Simulation summary

crystal  space group  system  theory  remark  result  experiment
C40 VSi2  P6422  -  DFT-r2SCAN  the magnetic order is undecided  magnetization M 0.06 μB/atom  -
Na2Ta4O11  R-3c, no. 167  -  DFT-r2SCAN  -  magnetization M 0.00 μB/atom  -
Gd3Cu3Sb4  I-43d, no. 220  -  r²SCANh  -  r2SCANh band gap 0.57 eV; difference between the direct and fundamental band gaps (r2SCANh) 0.05 eV  -
chalcopyrite BeGeP2  -  temperature: 300  self-consistent phonons (a learned potential corrected by r²SCAN, on DFT's structure as the potential relaxed it when warm)  -  lowest static phonon frequency in the supercell at 300 K (SCPH, r2SCAN-corrected potential) 72 cm-1; static-limit frequency of the lowest-lying mode that doubles the unit cell, from SCPH at 300 K with a machine-learned potential corrected to the r2SCAN level 103 cm-1; static ω(Γ) of the lowest optical branch at T = 300 K (SCPH, ML potential corrected to r2SCAN) 142 cm-1; static frequency of the lowest zone-center optical phonon, if polar, at 300 K (SCPH, r2SCAN-corrected potential) 142 cm-1; anharmonicity measure σ including zero-point motion at 300 K from SCPH with an r2SCAN-corrected potential 0.18; V(300 K) from SCPH with an ML potential corrected to r²SCAN 17.62 Å^3/atom  -
ScFe6Ga6  Immm, no. 71  -  the RPA on formation and cohesion (on r²SCAN's orbitals)  -  RPA atomization energy per atom 3.83 eV atom⁻¹; RPA formation energy -0.322 eV atom⁻¹  -
CaV2O6  C2/m, no. 12  -  DFT-r2SCAN  -  mean atomic volume 12.3 Å^3/atom  -
Sr2AgPb2FeO6  Pnc2  -  r²SCAN+U  -  modulus of rigidity 34 GPa; Young's modulus 88 GPa  -
CrMoS4  P-6m2  -  r²SCAN+rVV10  -  formation energy -0.84 eV atom⁻¹  -
Nb2V3Si  P63/mmc  -  DFT-r2SCAN  -  formation energy -0.36 eV atom⁻¹  -
RbSe4  Pbcm, no. 57  -  diffusion Monte Carlo on cohesion (with LDA's fixed nodes)  -  diffusion Monte Carlo cohesive energy 2.671 eV atom⁻¹  -
Ba3GaO5  I4/mcm, no. 140  (100) slab  DFT-r2SCAN  -  E_vac − EF 2.51 eV  -
Li2AgSb  F-43m  -  DFT-r2SCAN  -  mean atomic volume 18.1 Å^3/atom  volume = 17.83 Å³/atom (diffraction)
Ca3FeRhO6  R-3c, no. 167  -  DFT-HSE06  -  calculated Eg 2.87 eV  -
TiP-type HfAs  -  -  r²SCAN+rVV10  -  mean atomic volume 19.5 Å^3/atom  -
Co2MnSi  P4/mmm  -  DFT-r2SCAN  -  magnetization M 1.25 μB/atom  Co2MnSi (Fm-3m): saturation moment per atom = 1.195 μB (single crystal, 5 K, SQUID magnetometry)
BaCdOSe  P6_3mc, no. 186  -  DFT-r2SCAN  -  ρ 5.62 g/cc; energy relative to the most stable decomposition products -56 meV atom⁻¹; atomisation energy per atom 4.00 eV atom⁻¹  -